{"formula": "trigonal Nb6Mn6BeGeSi2As2", "sg": "P3", "xc": "DFT (r2SCAN)", "volume [Å³/atom]": 14.7}
{"formula": "monoclinic copper hafnium vanadium oxide (CuHfVO5)", "sg": "P2_1/c", "xc": "DFT (r2SCAN)", "volume [Å³/atom]": 13.1}
{"formula": "tetragonal cesium silver fluoride (CsAg2F6)", "sg": "I422", "xc": "DFT (r2SCAN)", "volume [Å³/atom]": 17.9}
{"formula": "trigonal titanium aluminum phosphide (Ti3AlP4)", "sg": "P3m1", "xc": "r²SCAN+rVV10", "volume [Å³/atom]": 16.6}
{"formula": "orthorhombic tantalum rhodium antimonide (TaRh6Sb)", "sg": "Pmmn", "xc": "DFT (r2SCAN)", "volume [Å³/atom]": 14.8}
{"formula": "monoclinic LiSi2N3", "sg": "Cc", "xc": "DFT (r2SCAN)", "volume [Å³/atom]": 9.5}
{"formula": "hexagonal Lu-Co-Ru compound Lu2Co3Ru", "sg": "P6_3/mmc", "case": "no spin", "xc": "DFT (r2SCAN)", "volume [Å³/atom]": 14.7}
{"formula": "rhombohedral gallium tin oxide (GaSnO3)", "sg": "R-3", "xc": "DFT (r2SCAN)", "volume [Å³/atom]": 10.8}
{"formula": "monoclinic PdTe2O5", "sg": "C2/c", "xc": "HSE06+D3", "volume [Å³/atom]": 14.3}
{"formula": "orthorhombic KNaBaSrIr6Ge6", "sg": "Pmm2", "xc": "DFT (r2SCAN)", "volume [Å³/atom]": 21.1}
{"formula": "MnO", "sg": "I-4m2", "xc": "hybrid DFT (HSE06)", "volume [Å³/atom]": 13.1, "expt.": "MnO (Fm-3m): volume = 10.99 Å³/atom (diffraction)"}
{"formula": "trigonal ordered Sc0.5In0.5N", "sg": "P-3m1", "xc": "r²SCAN+rVV10", "volume [Å³/atom]": 11.9}
{"formula": "Tl4In2Se5", "sg": "P4132", "xc": "HSE06+D3", "volume [Å³/atom]": 33.1}
{"formula": "monoclinic strontium zinc titanium nitride (Sr2Zn2TiN4)", "sg": "P2_1/m", "xc": "DFT (r2SCAN)", "volume [Å³/atom]": 14.8}
{"formula": "C49 TiGe2", "case": "no spin", "xc": "DFT (r2SCAN)", "volume [Å³/atom]": 16.1, "expt.": "TiGe2 (Fddd): volume = 15.97 Å³/atom (diffraction)"}
{"formula": "monoclinic indium gallium aluminum oxide (InGa2AlO6)", "sg": "P2_1/m", "xc": "DFT (r2SCAN)", "volume [Å³/atom]": 11.1}